Computed values

formula, symmetry, case, method, remark, result, experiment
V3GaN, Cmcm, -, PBEsol, -, DOS within ~0.4 eV of EF 0.771 states/eV per atom, -
Br4 Cd1 Na2, "Cmmm, no. 65", "neutral Cdᵢ, 28-atom cell, μi = μi(pure element)", PET-MAD-S 1.6 (machine-learned potential), -, ΔEf 1.2 eV, -
Au1 Fe1 Zn1, "P4/nmm, no. 129", "Mo_Fe, substituted fraction x = 1/8", r2SCAN, -, substitutional energy 0.9 eV, -
SrCa2Zn2Si2, R-3m, -, MACE-MPA-0 (machine-learned potential), -, cell volume per atom 27 Å³/atom, -
Cr1 Rh2 Se4, "P1̄, no. 2", "Mn_Rh, substituted fraction x = 1/8", r2SCAN, -, DOS within ~0.4 eV of EF 0.334 states/eV per atom; electron spin polarization in an energy window around EF 2.64 %; net magnetic moment of the simulation cell (spin only) 4.696 μ_B; maximum local spin moment 4.221 μ_B, -
Y3RhPd2InSn2, Amm2, "(110) surface, 7.1 Å film", AM05, doubtful: it includes the strain energy of another functional's geometry, E_surf 1.5 J/m2, -
Pb1 S4 Zn3, "Pm3̄m, no. 221", -, PBEsol, -, cell volume per atom 18 Å³/atom, -
Hf1 O6 Sc1 Ta1, "P4₂nm, no. 102", -, HSE06, -, calculated width of the largest electronic gap close to EF 5.109 eV; calculated ε(lowest unoccupied) − ε(highest occupied) 5.109 eV, -
Sc3In3AlN7, R3m, "neutral Sc-on-In antisite (site 2 of 3), 42-atom cell, from the pure elements", rev-vdW-DF2, doubtful: it includes the strain energy of another functional's geometry, ΔEf -4.7 eV, -
hexagonal LiMnBO₃, -, "Pd_Li, substituted fraction x = 1/6", PBEsol, not the ground state, net magnetic moment of the simulation cell (spin only) 29 μ_B; maximum local spin moment 4.160 μ_B, -
Zn2SeTe, I-42d, -, Stillinger-Weber (force field), -, cell volume per atom 26 Å³/atom, -
As1 Cd4 Na4 P3, "P4̄3m, no. 215", -, PBEsol, -, transverse elastic wave velocity in the polycrystal 2.507 km s⁻¹; elastic Debye temperature θD 297.8 K, -
SrAu2Ge2, P4/nmm, "(110) surface, 4.4 Å film", HSE12s, -, calculated energy gap 0.0 eV, -
Al2 Ga3 N1 P4 (010), "Cm, no. 8", 7.5 Å slab, HSE06, -, EA 3.8 eV, -
wolframite-type ScTaO₄, -, "Al_Ta, substituted fraction x = 1/4", PBEsol, -, net magnetic moment of the simulation cell (spin only) 2 μ_B; maximum local spin moment 0.506 μ_B, -
Ga2 In1 N6 Sc3, "Amm2, no. 38", "neutral v_Ga (site 2 of 2), 24-atom cell, μi = μi(pure element)", TPSS, doubtful: it includes the strain energy of another functional's geometry, ΔEf 4.8 eV, -
Co1 Sb2 Y1 (101), "P4/nmm, no. 129", 7.8 Å slab, v2-sregTM, -, DOS within ~0.2 eV of EF 0.422 states/eV per atom; electron spin polarization in an energy window around EF 15.10 %; maximum local spin moment 1.130 μ_B, -
Ge6 Se8 Sn1, "R3̄, no. 148", "ultrathin sheet, thickness 1 layer", r²SCAN+rVV10, -, calculated energy gap 0.9 eV, -
In1 Nb6 Ta1, "Pm3̄, no. 200", "neutral Nb_Ta, 32-atom cell, μi = μi(pure element)", SOGGA, doubtful: it includes the strain energy of another functional's geometry, ΔEf 0.2 eV, -
orthorhombic KCN (001), "Pmmn, no. 59", 21.1 Å slab, HSE06, -, E_surf 0.3 J/m2, -
Ge1 O8 Ti2 Zr1 (100), "Cmm2, no. 35", 9.7 Å slab, BEEF-vdW, -, calculated min. direct gap 1.403 eV, -
Sb2 Sc1 Y1, "P3̄m1, no. 164", -, LDA, doubtful, DOS within ~0.4 eV of EF 0.241 states/eV per atom, -
Bi1 O3 Sr1, "R3, no. 146", -, PBEsol, -, calculated width of the largest electronic gap close to EF 1.625 eV; calculated ε(lowest unoccupied) − ε(highest occupied) 1.625 eV, -
Cs1 N1 O3 Os1, "Pnma, no. 62", -, r²SCAN+D3(BJ)-ATM, -, cell volume per atom 20 Å³/atom, volume 20.53 Å³/atom (diffraction)
SrIr2SnSb, P4/nmm, "(100) surface, 6.6 Å film", r²SCAN+SOC, doubtful: it includes the strain energy of another functional's geometry, E_surf 1.0 J/m2, -
body-centered cubic Sr (111), -, 13.5 Å slab, PBEsol, -, calculated energy gap 0.0 eV, "bulk Sr (Fm-3m): band gap 0 eV (a metal, no gap)"
Al2 Ga2 Mg1 (100), "I4/mmm, no. 139", 10.3 Å slab, rMS-RPBEl, -, work function 4.2 eV, -
Pd8 Pt2 Rh1 (001), "C2/m, no. 12", 5.9 Å slab, BLYP, -, work function 4.6 eV, -
Be1 Se4 Zn3 (112̄0), "R3m, no. 160", 9.7 Å slab, r2SCAN, -, E_surf 0.4 J/m2, -
Ni2 Si2 Ta1 Ti1, "Amm2, no. 38", "neutral v_Ti, supercell size: 24 atoms", HSE06, -, DOS within ~0.4 eV of EF 0.474 states/eV per atom, -
Ba5Cr5O14, P-3m1, "Ta substituting for Cr (site 3 of 3), 1 in 5", r²SCAN+rVV10, not the ground state, net magnetic moment of the simulation cell (spin only) 11 μ_B; maximum local spin moment 2.527 μ_B, -
Al2 As5 Ga3 (100), "I4̄m2, no. 119", 6.0 Å slab, r2SCAN, -, EA 4.8 eV, -